Simulation summary

1. CaY2ZrAs4 [P2/m]: DFT-r2SCAN ρλ along the worst axis 74.5 ×10⁻¹⁶ Ω m²
2. monoclinic Eu2NbVO6 [P21/c]: r2SCAN+U number of 5d electrons per europium atom in filled states 0.9, DOS-weighted average of E − E_VBM over occupied Eu 5d states -5.40 eV, number of 4f electrons per europium atom in filled states 6.7, DOS-weighted average of E − E_VBM over occupied Eu 4f states -0.38 eV, number of 4d electrons per niobium atom in filled states 2.6, DOS-weighted average of E − E_VBM over occupied Nb 4d states -6.35 eV
3. Ca3SbP [C2/m]: r2SCAN+rVV10 conduction-band density-of-states effective mass 0.55 mₑ, N_c at room temperature 1e+19 per cm³, energy separation between the two lowest conduction bands 0.78 eV, valence-band hole effective mass 0.96 mₑ, valence-band density-of-states effective mass 2.1 mₑ, effective valence band density of states (300 K) 7.6e+19 per cm³
4. CaZrWO6 [P-31c]: DFT-r2SCAN r²SCAN energy gap without spin-orbit interaction 3.93 eV
5. hexagonal LaPd3Pt2 [P6/mmm]: DFT-r2SCAN Drude plasma energy ħΩ_p 4.43 eV, RMS Fermi velocity 4.12 ×10⁵ m/s, λ × ρ_0 11.2 ×10⁻¹⁶ Ω m², minimum plasma frequency 3.46 eV, maximum plasma energy ħω_p 5.91 eV, ρλ product along the best axis 6.57 ×10⁻¹⁶ Ω m²
6. ThMn12-type TiBe12: DFT-r2SCAN Ti 3d partial density of states at the Fermi level per eV per Ti atom 0.90
7. orthorhombic La3RuGe2 [Pnma]: DFT-r2SCAN average volume of lanthanum atoms by Bader partitioning 25.1 Å3, average volume of ruthenium atoms by Bader partitioning 23.6 Å3, average volume of germanium atoms by Bader partitioning 30.4 Å3
8. monoclinic CaV2O6 [C2/m]: DFT-r2SCAN shear modulus 29.3 GPa, modulus of elasticity 68.3 GPa, ν 0.16, ρ_calc 3.10 g/cc, bulk modulus under hydrostatic loading 19.5 GPa, Ranganathan–Ostoja-Starzewski anisotropy index 6.2; vs observed: bulk modulus = 49.1 GPa (powder, high-pressure synchrotron X-ray diffraction)
9. orthorhombic Ba2NiRhSn4 [Amm2]: DFT-r2SCAN ρλ along the worst axis 31.6 ×10⁻¹⁶ Ω m²
10. hexagonal Zr3RhGa3Ge2 [P-62m]: DFT-r2SCAN principal component of the electric field gradient at the zirconium site -2.44 ×10²¹ V/m², electric field gradient asymmetry η at the zirconium nucleus 0.58, absolute value of eQV_zz/h at the zirconium nucleus 10.4 MHz, highest-frequency Zr NQR line 2.94 MHz, principal component of the electric field gradient at the rhodium site 0.80 ×10²¹ V/m², electric field gradient asymmetry η at the rhodium nucleus 0.00
11. cubic Ba2InRuO6 [Fm-3m]: DFT-r2SCAN bulk modulus B 156 GPa
12. cubic ZnRh2Te4 [Fd-3m]: r2SCAN+rVV10 elastic constant C11 117 GPa, elastic constant C12 60.4 GPa, elastic constant C44 38.3 GPa
13. monoclinic Fe3Cr2Si3O12 [Cc]: r2SCAN+U shifted to the HSE06 gap static refractive index n(0) 1.93, electronic contribution to the dielectric constant 3.71, RI at 589 nm 1.96, constringence 36, E_onset (direct absorption, α = 1/μm) 4.21 eV, theoretical absorption edge offset above E_g 0.44 eV
14. MgTi [Cmme]: DFT-r2SCAN position of the reflectivity dip 480 nm, reflectivity at the dip wavelength 62 %
15. tetragonal CsOsF8 [P4/nmm]: r2SCAN shifted to the HSE06 gap E_onset (direct absorption, α = 1/μm) 2.90 eV, theoretical absorption edge offset above E_g 0.00 eV, E_onset (direct absorption, α = 10/μm) 4.69 eV, α_direct at λ = 589 nm 0.00 per μm, ideal solar cell efficiency for a 0.5 μm thick absorber with direct absorption only 1.2 %
16. cubic TaFeRuGe [F-43m]: DFT-r2SCAN ΔH_f -0.24 eV per atom
17. cubic MgUF6 [Fm-3m]: DFT-HSE06 theoretical minimum direct energy gap 3.61 eV
18. tetragonal LaPd2Sb2 [I4/mmm]: DFT-r2SCAN Pd–Sb nearest-neighbor distance 2.65 Å, La–Sb nearest-neighbor distance 3.52 Å
19. monoclinic LuAg(CO3)2 [C2/c]: DFT-r2SCAN ΔH_f -1.92 eV per atom
20. NdHg2 [P6/mmm]: DFT-r2SCAN average volume of neodymium atoms by Bader partitioning 21.6 Å3, average volume of mercury atoms by Bader partitioning 27.2 Å3
21. monoclinic LaAgZn11 [C2/m]: DFT-r2SCAN average volume of lanthanum atoms by Bader partitioning 22.1 Å3, average volume of silver atoms by Bader partitioning 18.4 Å3, average volume of zinc atoms by Bader partitioning 15.3 Å3
22. tetragonal Au2In3Al [P-4m2]: DFT-r2SCAN shear modulus 26.9 GPa, modulus of elasticity 72.7 GPa, ν 0.35, ρ_calc 9.55 g/cc, bulk modulus under hydrostatic loading 80.6 GPa, Ranganathan–Ostoja-Starzewski anisotropy index 0.20
23. cubic MgZnSi [F-43m]: DFT-r2SCAN Drude plasma energy ħΩ_p 1.67 eV, RMS Fermi velocity 4.78 ×10⁵ m/s, λ × ρ_0 86.2 ×10⁻¹⁶ Ω m²
24. triclinic DyCoSn2 [P-1]: DFT-r2SCAN principal component of the electric field gradient at the cobalt site -2.01 ×10²¹ V/m², electric field gradient asymmetry η at the cobalt nucleus 0.28, absolute value of eQV_zz/h at the cobalt nucleus 20.5 MHz, highest-frequency Co NQR line 4.35 MHz